Calculated properties

| formula | symmetry | theory | remark | formation enthalpy [eV atom⁻¹] | observed |
|---|---|---|---|---|---|
| orthorhombic Al<sub>4</sub>N<sub>3</sub>P | Amm2 | r²SCAN | - | -1.12 | - |
| orthorhombic Cu<sub>2</sub>CdGeSe<sub>2</sub>Te<sub>2</sub> | Fmm2 | SG4 | doubtful: it includes the strain energy of another functional's geometry | -0.18 | - |
| tetragonal Ta<sub>7</sub>Pt | I4/mmm | r²SCAN | - | -0.21 | - |
| tetragonal Sr<sub>2</sub>BiI | P4/mmm | HSE | doubtful: it includes the strain energy of another functional's geometry | -1.36 | - |
| monoclinic Na<sub>2</sub>Cu<sub>2</sub>CrTe<sub>4</sub> | C2/m | r²SCAN | - | -0.54 | - |
| monoclinic Pt<sub>2</sub>S<sub>2</sub>SeTe | P2<sub>1</sub>/m | rSCAN | doubtful: it includes the strain energy of another functional's geometry | -0.40 | - |
| tetragonal Sc<sub>2</sub>FeAg | P4/mmm | SevenNet-0 (machine-learned potential) | - | -0.26 | - |
| BaAu3Ge | I4mm | MS-B86bl | doubtful: it includes the strain energy of another functional's geometry | -0.56 | - |
| As2S2Se | Pnnm | GGA-PBEsol | - | -0.06 | - |
| tetragonal YTiMoIr<sub>2</sub> | I-4m2 | LAK | doubtful: it includes the strain energy of another functional's geometry | -0.74 | - |
| L10 FePt | - | SCAN+rVV10 | - | -0.47 | formation enthalpy = -45.9 kJ/mol (give or take 0.02) |
| trigonal TiZr<sub>3</sub>S<sub>4</sub>Se<sub>4</sub> | P3m1 | HSE06+D3(BJ) | doubtful: it includes the strain energy of another functional's geometry | -1.60 | - |
| tetragonal Ba<sub>2</sub>Mg<sub>4</sub>Cu<sub>2</sub>ZnCd | P4mm | r²SCAN+rVV10 | - | -0.08 | - |
| KNaMgCdBi2 | Pmm2 | HSE | - | -0.45 | - |
| trigonal Hf<sub>3</sub>SSe<sub>2</sub>Te<sub>3</sub> | P3m1 | rev-vdW-DF2 | - | -1.13 | - |
| hexagonal Ru<sub>7</sub>Mo<sub>3</sub> | P-6m2 | PET-OMat-S (machine-learned potential) | - | 0.05 | - |